Co3Pt3Ni2 intermetallic (Fmmm); hybrid DFT (HSE06); volume: 13 Å³ per atom
Ga2AlB3N2P4 (Cm), +1.5% biaxial strain in the (001) plane; PET-OMAD-S (machine-learned potential); volume: 13 Å³ per atom
Ge4C (R3m), (0001)-plane biaxial strain: +2%; r²SCAN+SOC; volume: 19 Å³ per atom
GaAlBiSb (Cc); HISS; volume: 30 Å³ per atom
MoOBr2I2 (C2/m); r²SCAN+rVV10; volume: 28 Å³ per atom
Cd3HgZn2Te3Se3 (Cm); hybrid DFT (HSE06); volume: 30 Å³ per atom
zinc germanide (ZnGe2) (Fm-3m); DFT (PBEsol); volume: 19 Å³ per atom
Ni3Co2Cu intermetallic (P-3m1); DFT (PBEsol); volume: 11 Å³ per atom
hafnium sulfide (Hf2S) (P63/mmc), (10-10)-plane biaxial strain: -1.2%; MACE-MPA-0 (machine-learned potential); volume: 19 Å³ per atom
lanthanum yttrium carbide (LaYC4) (Cmmm); hybrid DFT (HSE06); volume: 15 Å³ per atom
ordered InGaGeTe0.5Se2.5 (Amm2); PET-MAD-S 1.6 (machine-learned potential); volume: 24 Å³ per atom
tantalum telluride (TaTe4) (P4/mcc); DFT (r2SCAN); volume: 30 Å³ per atom [experiment: TaTe4 (P4cc): volume 28.89 Å³/atom (diffraction)]
Ba2AuSb (Fm-3m), +1.5% biaxial strain in the (001) plane; DFT (LDA); volume: 33 Å³ per atom
ordered In0.6Al0.4As0.2Sb0.8 (R3m); BEEF-vdW; volume: 33 Å³ per atom
ScInSe2O6F2 (Pm); DFT (r2SCAN); volume: 15 Å³ per atom
AgIn2NiBiSb (C2), at 2 gigapascals; GAM; volume: 22 Å³ per atom
Li2PbI4 (C2/m); PET-MAD-S 1.6 (machine-learned potential); volume: 38 Å³ per atom
LaPb2 (I41/amd); DFT (PBEsol); volume: 33 Å³ per atom
orthorhombic BaSi2, uniaxial [001] strain of +1.5%; DFT (PBEsol); volume: 28 Å³ per atom [experiment: unstrained BaSi2 (Pnma): volume 29.03 Å³/atom (diffraction)]
Ni2GaAl (P4/mmm); rSCAN; volume: 12 Å³ per atom
copper gold bismuth selenide (Cu2AuBiSe4) (I-42m); r²SCAN+rVV10; volume: 24 Å³ per atom
Na4H2O2BrCl (Pm), uniaxial [010] strain of -2%; DFT (r2SCAN); volume: 16 Å³ per atom
D03 Mg3La; vdW-DF-cx; volume: 26 Å³ per atom [experiment: volume 26.16 Å³/atom (diffraction)]
Sc2TeS (P63/mmc), -1.2% biaxial strain in the (0001) plane; SCAN; volume: 21 Å³ per atom